Computed values

vdW-DF-C09 run on orthorhombic SnSiO4 (Pmn21), +0.5% isotropic strain within the (001) plane finished: mean atomic volume = 10.2 Å³/atom
PET-OMAD-S (machine-learned potential) run on BaCu2PBr (I4mm), +3% biaxial strain in the (001) plane finished: mean atomic volume = 23.5 Å³/atom
LDA run on hexagonal gallium monosulfide (GaS) (P-6m2), -1.5% isotropic strain within the (0001) plane finished: mean atomic volume = 20.3 Å³/atom; vs experiment: unstrained GaS (P63/mmc): volume 21.57 Å³/atom (diffraction)
PET-OMAD-S (machine-learned potential) run on B2 ScRu (Pm-3m) finished: mean atomic volume = 15.8 Å³/atom; vs experiment: volume 16.43 Å³/atom (diffraction)
PW91 run on hcp magnesium metal (P63/mmc) finished: mean atomic volume = 22.9 Å³/atom; vs experiment: volume 23.79 Å³/atom (diffraction)
rev-vdW-DF2 run on CaF2-type PtGa2 finished: mean atomic volume = 18.0 Å³/atom; vs experiment: volume 17.21 Å³/atom (diffraction)
PBE run on anti-Ruddlesden-Popper Ba4Sb2O (I4/mmm) finished: mean atomic volume = 37.4 Å³/atom; vs experiment: volume 33.55 Å³/atom (diffraction)
PET-OMat-S (machine-learned potential) run on WP (Fm-3m), at 10 GPa finished: mean atomic volume = 14.7 Å³/atom; vs experiment: WP (Pnma) at ambient pressure: volume 14.39 Å³/atom (diffraction)